First-principles data

PBEsol predicts that MgCdSeS (I41md) has a volume of 20.0 Å³ per atom.
r2SCAN+D3(BJ)-ATM predicts that Zn2SiO4 (#122) has a volume of 11.2 Å³ per atom. Experiment gives Zn2SiO4 (R-3) a volume of 12.42 Å³/atom (diffraction).
PBEsol gives ordered CdSiP0.5Sb0.5As (#5) (+2% strain applied along the [010] axis) a volume of 24.4 Å³ per atom.
r2SCAN+rVV10 gives Zn3V2O8 (P-1) a volume of 12.1 Å³ per atom.